Simulation summary

Calculations on ordered Ge0.7Si0.3 [R3m] (+3% uniaxial strain parallel to [0001]) with DFT-PBE yield a mean strain normal to the load axis of -0.395 %.
With MS2, we obtain for NbKCl6 [I-4m2] (remark: doubtful) an electron effective mass m* of 1.69 m_e.
With DFT-PBEsol, we obtain for InScZnO4 [R3m] a θ_D from the mean sound velocity of 449.6 K.
With vdW-DF-cx, we obtain for ZnHf3 [Pmm2] (in the Ta3Zn lattice) a N(E) within ~0.2 eV of E_F of 0.751 states/eV per atom.
Calculations on cubic PbRbI3 [Pm-3m] with DFT-HSE06 yield a calculated E_g (direct) of 1.994 eV.
With DFT-PBEsol, we obtain for Cr4GaCuS8 [F-43m] a highest spin magnetic moment among all atomic sites of 2.920 Bohr magnetons. In the lab, it shows an ordered moment of 2.47 μB (for Cr, 2 K, powder neutron diffraction).
With DFT-PBE, we obtain for anatase TiO2 [I41/amd] ((100) in-plane biaxial strain of -3%) a lowest optical phonon frequency at Γ (imaginary shown as negative) of 43.14 cm-1.
With DFT-PBE, we obtain for GaInS3 [C2/m] ((100) in-plane biaxial strain of -1%) (remark: doubtful) a m_h* (harmonic average over directions) of 1.073 m_e.
Calculations on NbLa2CaO6 [P21/c] with DFT-PBEsol yield a ⟨d⟩ from the Nb site to its 6 NNs of 2.039 Å.
With PBE+D3(BJ), we obtain for MgZnO2 [R-3m] (+2% biaxial strain in the (0001) plane, other dimensions held) a calculated E_g (direct) of 2.659 eV. As measured, MgZnO2 (alloy, P63mc) has a band gap of 4.5 eV (film).
Calculations on Al2Ta [P6222] with EAM (force field) yield a V/N of 17.4 A^3/atom.
With MACE-MPA-0 (machine-learned potential), we obtain for ZnHgMgS3 [P3m1] ((0001) in-plane biaxial strain of -0.8%) a V/N of 23.3 A^3/atom.
Calculations on Zn7S4Se3 [R3m] (R3m configuration, 29% heteroatomic pairs) with DFT-PBE (remark: doubtful: it includes the strain energy of another functional's geometry) yield an energy per atom referenced to the R3m-ordered phase with 14% unlike pairs of -0.499 meV per atom.
Calculations on SnCdO2 [P4mm] with DFT (LDA) yield a V/N of 15.8 A^3/atom.
Calculations on CuAgCo [P3m1] with AM05 yield a magnetic moment per atom of 0.00 μ_B/atom.
With PET-OMat-S (machine-learned potential), we obtain for Al4AgNi3 [Cmmm] a Voigt–Reuss–Hill shear modulus of 58.46 GPa and a VRH-averaged elastic modulus E of 154.1 GPa.